First-principles data

Formula & Symmetry & Method & Remark & Result & experimental value \\
\hline
RuSi$_2$O$_6$ & P2$_1$/c, No. 14 & r²SCAN & - & largest atomic magnetic moment 1.13 μ_B; net magnetization 0.00 T; magnitude of the spin polarization at the Fermi level 0.00 %; magnetic energy difference ΔE = E$_{other}$ − E$_{FM}$ (lowest-energy other order) -60 meV per magnetic atom & - \\
U$_2$FeIr$_3$ & P6$_3$/mmc, No. 194 & r²SCAN & - & largest atomic magnetic moment 3.07 μ_B; net magnetization 0.12 T; magnitude of the spin polarization at the Fermi level 57 %; magnetic energy difference ΔE = E$_{other}$ − E$_{FM}$ (lowest-energy other order) -64 meV per magnetic atom & - \\
Ni$_2$Pd$_3$Cu & P4mm, No. 99 & r²SCAN & the magnetic order is undecided & largest atomic magnetic moment 0.93 μ_B; net magnetization 0.00 T; magnitude of the spin polarization at the Fermi level 0.00 %; magnetic energy difference ΔE = E$_{other}$ − E$_{FM}$ (lowest-energy other order) 0.0 meV per magnetic atom & - \\
Mg$_3$NiU$_2$Ru$_3$SbO$_{20}$ & Cmm2, No. 35 & r²SCAN & the magnetic order is undecided & largest atomic magnetic moment 1.49 μ_B; net magnetization 0.03 T & - \\
BaReO$_3$ & P6$_3$/mmc, No. 194 & HSE & - & largest atomic magnetic moment 1.30 μ_B; net magnetization 0.00 T; magnetic energy difference ΔE = E$_{other}$ − E$_{FM}$ (lowest-energy other order) -332 meV per magnetic atom & - \\
YZrIrO$_6$ & P321, No. 150 & r²SCAN & - & largest atomic magnetic moment 0.87 μ_B; net magnetization 0.00 T & - \\
BiRuO5 & Cc & r²SCAN+rVV10 & - & largest atomic magnetic moment 1.05 μ_B; net magnetization 0.00 T; magnetic energy difference ΔE = E$_{other}$ − E$_{FM}$ (lowest-energy other order) -194.5 meV per magnetic atom & - \\
TiAu$_6$ & C2/m, No. 12 & r²SCAN & - & largest atomic magnetic moment 0.57 μ_B; net magnetization 0.00 T; magnitude of the spin polarization at the Fermi level 0.00 %; magnetic energy difference ΔE = E$_{other}$ − E$_{FM}$ (lowest-energy other order) -7 meV per magnetic atom & - \\
Mn$_2$GaC & R$\bar{3}$m, No. 166 & r²SCAN & - & largest atomic magnetic moment 2.36 μ_B; net magnetization 0.00 T; magnitude of the spin polarization at the Fermi level 0.00 %; magnetic energy difference ΔE = E$_{other}$ − E$_{FM}$ (lowest-energy other order) -47 meV per magnetic atom & Mn2GaC (P63/mmc): ordered moment = 1.51 μB (film, 150 nm, for Mn, 300 K, neutron diffraction) \\
Mn$_4$Ga & R$\bar{3}$m, No. 166 & r²SCAN & - & largest atomic magnetic moment 3.74 μ_B; net magnetization 0.00 T; magnitude of the spin polarization at the Fermi level 0.00 %; magnetic energy difference ΔE = E$_{other}$ − E$_{FM}$ (lowest-energy other order) -164.5 meV per magnetic atom & - \\
CoTa$_2$O$_7$ & P$\bar{1}$, No. 2 & r²SCAN+U+rVV10 & - & largest atomic magnetic moment 0.30 μ_B; net magnetization 0.00 T & - \\
La$_2$VTe$_4$ & P2$_1$/m, No. 11 & r²SCAN+rVV10 & the magnetic order is undecided & largest atomic magnetic moment 2.55 μ_B; net magnetization 0.00 T; magnitude of the spin polarization at the Fermi level 0.00 %; magnetic energy difference ΔE = E$_{other}$ − E$_{FM}$ (lowest-energy other order) -143 meV per magnetic atom & - \\